Computed values

HSE06 hybrid DFT predicts that CoRuSc$_2$ [P4/mmm] has an electronic density of states near the Fermi level (within about 0.2 eV) of 0.309 states/eV per atom and an avg. Fermi velocity v$_F$ of 8.220 10⁵ m/s.

B3LYP predicts that wulfenite (PbMoO4) [I41/a] (at 3 GPa) has a mean atomic volume of 15.1 Å³ per atom. In experiments on PbMoO4 (I41/a) at ambient pressure, the volume is 14.90 Å³/atom (diffraction).

r2SCAN meta-GGA predicts that InN$_3$ScY [P3m1] (-1.5% (10$\bar{1}$0) biaxial strain) has a mean atomic volume of 12.6 Å³ per atom.

DFT (PBEsol) predicts that Al$_9$CaY$_2$ [R$\bar{3}$m] has a lowest q = 0 optical phonon frequency ν$_{opt}$ (minus sign if imaginary) of 108.9 cm-1, a phonon-limited in-plane resistivity ρ$_{ab}$ at 300 K of 32.14 micro-ohm cm, a phonon resistivity ρ$_{ph}$ parallel to c at T = 300 K of 40.66 micro-ohm cm, a total EPC strength λ of 0.351 and a mean free path l$_e$ of conduction electrons at 300 K of 6.640 nm.